DFT results

## MoSSe, nanosheet
GGA-PBE results
remark: without LO-TO splitting
highest zone-center phonon frequency: 429 cm⁻¹

## HfF2I2 in Cmmm, at 1.5 GPa
PET-OMAD-S+D3(BJ) (machine-learned potential) results
volume: 28.1 Å³ per atom

## NaCsTe in P4/nmm
PBE+SOC results
remark: without LO-TO splitting
highest zone-center phonon frequency: 177 cm⁻¹

## wurtzite AlN in P63mc, -0.5% biaxial strain in the (10-10) plane
GW (G0W0@PBE) results
calculated smallest direct gap: 5.682 eV
measured: unstrained AlN (P63mc): band gap 6.0 eV (direct)

## Co2HfSi2 in #139, uniaxial [001] strain of +1.6%
GGA-PBEsol results
remark: without LO-TO splitting
highest zone-center phonon frequency: 520 cm⁻¹

## Al2CoCu in #123
LDA results
net magnetic moment: 0.04 μB per atom

## Al3As5Ga3Sb in #156, -2% (0001) biaxial strain
PET-OMat-S (machine-learned potential) results
volume: 23.9 Å³ per atom

## MgN2Si in #160
r²SCAN results
remark: without LO-TO splitting
highest zone-center phonon frequency: 1066 cm⁻¹
measured: MgN2Si (wurtzite-derived orthorhombic, Pna21): highest zone-centre phonon 1026 cm⁻¹ (powder, Raman)

## PbHgSSe in Pmm2, at 4.5 GPa
SCAN results
density of states within about 0.2 eV of the Fermi level: 0.200 states/eV per atom
mean Fermi velocity: 8.369 10⁵ m/s

## As2Mg4Te in #187
revPBE+D3(BJ) results
formation energy: -0.31 eV per atom

## CCa2P2Y2 in #187
PET-MAD-S 1.6 (machine-learned potential) results
lowest optical phonon at the zone centre (negative if imaginary): 68.72 cm⁻¹

## S2W, nanosheet, in-plane ε_xx = ε_yy = -0.75%
MACE-MPA-0 (machine-learned potential) results
energy relative to the unstrained cell: 1.791 meV/atom
mean in-plane stress, positive in tension: -1.339 N/m